Simulation summary

The (101) facet of PtLuP (No. 62) was studied in r²SCAN, where its workfunction equals 2.93 eV.

Within optB86b-vdW, ZrSe3 (No. 11) is found to have a cell volume per atom of 23.8 Å^3/atom. Experiment gives it a volume of 23.74 Å³/atom (diffraction).

Within r²SCAN, the (10-1) surface of LaAsO3 (P21/m) is found to have an E_surf of 0.56 J m⁻².

Within r²SCAN, Hf2Co3Ni4 (C2/m) is found to have a Wulff shape elongation of 1.01, an equilibrium crystal shape (ECS) flatness of 1.028, a percentage area of the main crystallographic form in the equilibrium habit of 15 %, a Wulff-averaged surface energy of 2.50 J m⁻², a formation energy of a 5 nm nanoparticle of -0.109 eV/atom and an equilibrium morphology sphericity of 0.96.

Within r²SCAN, CuNi3O6 (P-1) is found to have a bulk modulus B0 of 111 GPa.

The (001) facet of CdPd2Ca2 (No. 71) was studied in r²SCAN, where its r2SCAN-calculated energy of nondissociative adsorption of N2 equals -0.20 eV.

double perovskite BiNdSr2O6 was studied in r²SCAN+rVV10, where its Wulff shape elongation equals 1.01, its equilibrium crystal shape (ECS) flatness equals 1.07, its percentage area of the main crystallographic form in the equilibrium habit equals 28 %, its Wulff-averaged surface energy equals 1.23 J m⁻², its formation energy of a 5 nm nanoparticle equals -2.497 eV/atom and its equilibrium morphology sphericity equals 0.94.

Within HSE, half-Heusler SnNiZr (No. 216) is found to have a computed VBM–CBM gap of 0.58 eV. Experimentally, it has a band gap of 0.45 eV (half-Heusler, single crystal, optical reflectivity with Kramers-Kronig analysis).

Within r²SCAN, Ir5Cr (No. 12) is found to have a shear elastic modulus of 213 GPa and a Young's modulus of 526 GPa.

Within r²SCAN, the (010) facet of Mo3Cu2Se4 (No. 2) is found to have a workfunction of 5.09 eV.

Within r²SCAN, AlFeTi (No. 38) is found to have an E_form of -0.34 eV/atom.

Within r²SCAN+rVV10, β-V2Zn2O7 is found to have a cell volume per atom of 11.9 Å^3/atom. In experiments on it, the volume is 12.71 Å³/atom (diffraction).

Zr3SiO8 (I-42m) was studied in r²SCAN, where its bulk modulus B0 equals 228 GPa.

Cu2InAlSeS3 (P1) was studied in HSE, where its computed smallest valence-to-conduction band separation at the same k-point equals 1.88 eV and its bandgap calculated with spin–orbit coupling (SOC) equals 1.87 eV.

Sr3BO3As (No. 194) was studied in r²SCAN for the defects, against the other code's G0W0 band edges, where its p-type pinning level above the G0W0 valence band edge equals 0.58 eV.

Within r²SCAN+rVV10, ZnSc2S (No. 63) is found to have a shear elastic modulus of 52 GPa and a Young's modulus of 133 GPa.

Within r²SCAN, the (001) facet of WSrN3 (No. 1) (remark: may be polar) is found to have an E_surf of 1.16 J m⁻².

Au2Pd5Th (No. 139) was studied in r²SCAN, where its cell volume per atom equals 17.3 Å^3/atom.

Within r²SCAN, YZn12 (I4/mmm) is found to have a total magnetic moment per atom of 0.00 μ_B/atom.

The (023) facet of Zr4BN2 (No. 63) was studied in BEEF-vdW, on RPBE's structures, where its BEEF-vdW-computed energy of adsorption for CO equals -3.41 eV.

Ru2W (No. 63) (spin polarization neglected) was studied in r²SCAN, where its volumetric mass density equals 14.95 g cm⁻³, its cohesive energy of the solid equals 6.86 eV/atom and its density of states at the Fermi level equals 0.776 per eV per atom.

InGeSe3 (No. 148) was studied in HSE06+D3, where its computed VBM–CBM gap equals 1.44 eV.

Within HSE06+D3, Al4P6S18 (No. 5) is found to have a volumetric mass density of 2.65 g cm⁻³ and an E_compound − E_competing phases of -34 meV atom⁻¹.

IrIn15Se16S8 (No. 8) was studied in r²SCANh, where its computed VBM–CBM gap equals 1.59 eV.

PbSeO3 (No. 11) was studied in optB86b-vdW, where its cell volume per atom equals 15.9 Å^3/atom. As measured, it has a volume of 15.93 Å³/atom (diffraction).

In8MgBi8Sr7Ba8O48 (No. 1) was studied in B3LYP, where its E_form equals -1.97 eV/atom.

Within r²SCAN+rVV10, the (22-1) facet of Bi8Ga15TiP8 (No. 5) is found to have an E_surf of 0.70 J m⁻².

UK2OS3 (No. 71) was studied in r²SCAN, where its E_form equals -1.87 eV/atom.

Within the study of adsorption in HSE06+D4 (starting from r²SCAN's structures), the (100) facet of InNi4Zr (No. 216) is found to have a HSE06-D4 Ead of S of -2.64 eV.

Within r²SCAN, BiLaBa2O6 (No. 12) is found to have an EST (electron) of 0.39 eV, an electron polaron level depth (E_CBM − ε_pol) of 1.38 eV and an E_CBM − E_level for an electron self-trapped on bismuth of 1.38 eV.

Within r²SCAN, Al4FeMn (No. 65) is found to have a largest local moment of 3.06 μB, a net magnetization of 0.00 T, a magnitude of the spin polarization at the Fermi level of 0.00 % and an E(lowest non-FM order) − E(FM) of -65 meV per magnetic atom.

Hg2CdSe2S (P3m1) was studied in r²SCAN+rVV10, where its bulk modulus B0 equals 56 GPa.